Computed values

SnMg2Se6O, two-dimensional crystal / HSE06 / theoretical minimum direct band gap: 2.477 eV
SnHfO4 (space group Cmmm, #65), uniaxial [010] strain of -1.5%, laterally clamped / PBE / lowest zone-centre optic mode frequency (negative when imaginary): 114.3 1/cm
RbCs5I6 (space group P2/m, #10) / PET-MAD-S 1.6 (machine-learned potential) / volume: 47.8 Å³/atom
GaIn7NSb7 (space group Cm, #8) / r2SCAN / enthalpy of formation: -0.11 eV atom⁻¹
L10 ZnPt, under biaxial strain of +1% in the (001) plane / PBE (remark: without LO-TO splitting) / highest-frequency Γ mode without LO–TO splitting: 188 1/cm
Bi3AlGa2 (space group P-3m1, #164) / PBE / enthalpy of formation: 0.13 eV atom⁻¹
Tl3AsSe3 (space group R3m, #160) / PBE / hole eff. mass (directional harmonic avg.): 0.458 m0
NaCl-type LaTe / r2SCAN / volume: 34.2 Å³/atom; vs measured: volume 33.11 Å³/atom (diffraction)
ZnHgSSe (space group P3m1, #156) / HSE06 / theoretical minimum direct band gap: 0.829 eV
Rb2SBr3I3 (space group R3m), +3% shear strain between [0001] and [1-100] / PBEsol / average distance from each atom to its closest neighbor: 2.839 Å / shortest I–neighbor distance in the first coordination shell: 2.668 Å / maximum distance from I to its first-shell neighbors: 2.668 Å
AlMg (space group R-3m, #166), +1.5% [1-100] uniaxial strain / PBE / volume: 19.9 Å³/atom
Zn3SeTe2 (space group I-4m2, #119), uniaxial [001] strain of +2.4%, laterally clamped / PBEsol / hole eff. mass (directional harmonic avg.): 0.174 m0 / energy difference ΔE with respect to the unstrained lattice: 3.401 meV atom⁻¹ / uniaxial stress σ (positive in tension): 1.736 GPa
GaInS2, two-dimensional crystal, biaxially strained in plane by +1% / PBEsol / energy difference ΔE with respect to the unstrained lattice: 1.336 meV atom⁻¹ / average in-plane stress (tensile positive): 0.895 N/m
SnGaAlO5 (space group P2/m, #10) / SevenNet-l3i5 (machine-learned potential) / shear modulus (VRH average): 69.82 GPa / aggregate Young's modulus Y (VRH): 181.3 GPa / polycrystalline Poisson's ratio ν (Hill average): 0.298 / polycrystalline P-wave velocity: 6.804 km/s / isotropic aggregate VS: 3.649 km/s / Debye temperature from elastic constants: 534.5 K
NaCl-type InAs / SCAN / volume: 22.7 Å³/atom; vs measured: InAs (F-43m): volume 27.79 Å³/atom (diffraction)
Al2Ga3As4Sb (space group R3m, #160) / PET-OMat-S (machine-learned potential) / lowest zone-centre optic mode frequency (negative when imaginary): 39.53 1/cm